Q: What does r²SCAN give for Mo₇Cr (R3̄m, rhombohedral)?
A: The bulk modulus is 241 GPa.

Task: estimate the r²SCAN result for KAgO (I4/mmm, tetragonal).
Answer: bulk modulus 33 GPa

Task: estimate the r²SCAN result for V₈Co (C2/m, monoclinic).
Answer: bulk modulus 178 GPa

Q: What does GGA-PBEsol give for SrBi₃ (Pm3̄m, cubic)?
A: The bulk modulus is 48 GPa.

Q: What does r²SCAN give for Sc₄Al₂O₉ (P2₁/c, monoclinic)?
A: The bulk modulus is 155 GPa.

Q: What does r²SCAN give for SrMgO₂ (Pnma, orthorhombic)?
A: The bulk modulus is 111 GPa.

Task: estimate the r²SCAN result for In₄SbTe₃ (I4/mmm, tetragonal).
Answer: bulk modulus 49 GPa

Task: estimate the r²SCAN result for Ag₂SiS₃ (P2₁/c, monoclinic).
Answer: bulk modulus 42 GPa

Q: What does r²SCAN give for Y₅MgAl₃ (P6₃/mcm, hexagonal)?
A: The bulk modulus is 56 GPa.

Task: estimate the r²SCAN+U result for ZrW7Si16O48 (C2).
Answer: bulk modulus 108 GPa

Task: estimate the r²SCAN result for WNi₁₂Ga₃ (P4/mmm, tetragonal).
Answer: bulk modulus 217 GPa

Task: estimate the GGA-PBEsol result for Sr₇Mg₁₆NiP₁₆ (Cm, monoclinic).
Answer: bulk modulus 55 GPa

Task: estimate the r²SCAN result for YSc₂S₃ (P3̄m1, trigonal).
Answer: bulk modulus 104 GPa

Task: estimate the r²SCAN result for Cr3Si-type Nb₃Os.
Answer: bulk modulus 237 GPa

Task: estimate the r²SCAN result for tetragonal barium molybdate(VI).
Answer: bulk modulus 63 GPa
Measurements on it find a bulk modulus of 56 GPa (scheelite, high-pressure synchrotron powder X-ray diffraction).

Task: estimate the r²SCAN+rVV10 result for Ag₂ZnSiSeS₃ (Cm, monoclinic).
Answer: bulk modulus 69 GPa